Ta4InSnC2 [P-6m2] | r2SCAN+SOC | volume per atom 15.6 Å^3/atom
MnAg3 [I4/mmm] | PBEsol (remark: not the ground state) | net magnetic moment μ 1.07 μB/atom
ZrAgSi [I4/mmm] | MACE-MPA-0 (machine-learned potential) | Voigt–Reuss–Hill shear modulus 64.37 GPa | VRH Young's modulus 163.5 GPa | single-crystal elastic constant C11 188.6 GPa | single-crystal elastic constant C12 114.4 GPa | single-crystal elastic constant C13 65.09 GPa | single-crystal elastic constant C33 203.5 GPa
NiWSe4 [P2/c, no. 13], uniaxial strain ∥ [100]: +1.5% | r2SCAN+rVV10 | volume per atom 19.0 Å^3/atom
Pb6Sn4Se4TeS5 [Pm] | PBEsol | volume per atom 26.7 Å^3/atom
Rb2TaNbO6 [Imm2], +2.25% shear strain between [010] and [100] | TASK | CBM effective mass 0.61 m₀
SrCF [C2/m] | HSEsol | calculated band gap 4.83 eV
Ni8Mg [I4/mmm, no. 139] | PBEsol | transverse elastic wave velocity in the polycrystal 3.308 km s⁻¹ | elastic Debye temperature θD 495.3 K
bismuth nickel oxide [Pm-3m, no. 221] | SevenNet-l3i5 (machine-learned potential) | B0 176 GPa
C7H3ClN2O2 [P-1, no. 2], +1.6% [010] uniaxial strain, lateral dimensions fixed | DD-RSH-CAM | calculated Eg^dir 5.896 eV
rock-salt germanium(II) telluride, at 2 GPa | rev-vdW-DF2 | Voigt–Reuss–Hill shear modulus 45.97 GPa | VRH Young's modulus 109.5 GPa | single-crystal elastic constant C11 181.8 GPa | single-crystal elastic constant C12 -2.34 GPa | single-crystal elastic constant C44 27.73 GPa; vs experimental value: GeTe (R3m) at ambient pressure: shear modulus 20 GPa (resonant ultrasound spectroscopy at room temperature), Young's modulus 50.9 GPa (resonant ultrasound spectroscopy at room temperature)
C10H8Br2F2N2Ni [P-1, no. 2], at 0.5 GPa | optPBE-vdW | calculated band gap 1.28 eV
Sn5Cd2Se3Te4 [Imm2, no. 44] | vdW-DF2 (remark: doubtful: it includes the strain energy of another functional's geometry) | ΔHf -0.22 eV per atom
rhombohedral BiFeO3 [R3c], -2% biaxial strain in the (11-20) plane | HISS | calculated Eg^dir 4.119 eV | largest local magnetic moment (spin contribution) 4.137 Bohr magnetons; vs experimental value: unstrained BiFeO3 (rhombohedrally distorted perovskite, R3c): ordered moment 4.11 μB (single crystal, for Fe)
Ca2BiI [P3m1] | PBEsol | single-crystal elastic constant C33 47.81 GPa | single-crystal elastic constant C44 0.99 GPa | νH 0.408
CClN [I4mm, no. 107] | vdW-DF3-opt1 | CBM effective mass 1.21 m₀
TiPd3Au2 [Cmmm] | EAM (force field) | volume per atom 16.2 Å^3/atom
germanium carbide [P3m1, no. 156], cell parameters taken from SiC | TPSS | mean density of states in a window of roughly ±0.2 eV centred on EF 0.237 states/eV per atom
FePdSe4 [P21/c, no. 14] | HSE06 | ΔHf -0.20 eV per atom
RuPt3Al4 [P4/mmm, no. 123] | optPBE-vdW | ΔHf -0.90 eV per atom
HfVF6 [Fm-3m] | HSE06 (remark: doubtful: it includes the strain energy of another functional's geometry) | ΔHf -3.77 eV per atom
LiMnAs [P4/nmm, no. 129] | PBEsol (remark: not the ground state) | mean density of states in a window of roughly ±0.2 eV centred on EF 0.623 states/eV per atom | spin polarisation of the electronic states near the Fermi level -28.88 % | largest local magnetic moment (spin contribution) 1.721 Bohr magnetons | magnetocrystalline anisotropy K per atom (K > 0 for an easy axis) 0.081 meV atom⁻¹ | uniaxial magnetocrystalline anisotropy constant Ku (positive for easy axis) 0.868 MJ/m³ | orbital magnetic moment of the most magnetic element 0.034 Bohr magnetons; vs experimental value: LiMnAs (tetragonal, antiferromagnetic, P4/nmm): ordered moment 3.72 μB (for Mn, 1.6 K, neutron powder diffraction)
Fe7Co3PdNi3 [P4mm, no. 99] | PBEsol | lattice parameter along the a axis 2.582 Å | unit cell dimension c 23.58 Å | mass density 8.982 g cm⁻³ | avg. NN distance rNN 2.459 Å
B2AsBi [R3m, no. 160], uniaxial strain ∥ [11-20]: +1% | HSE06 | calculated band gap 0.72 eV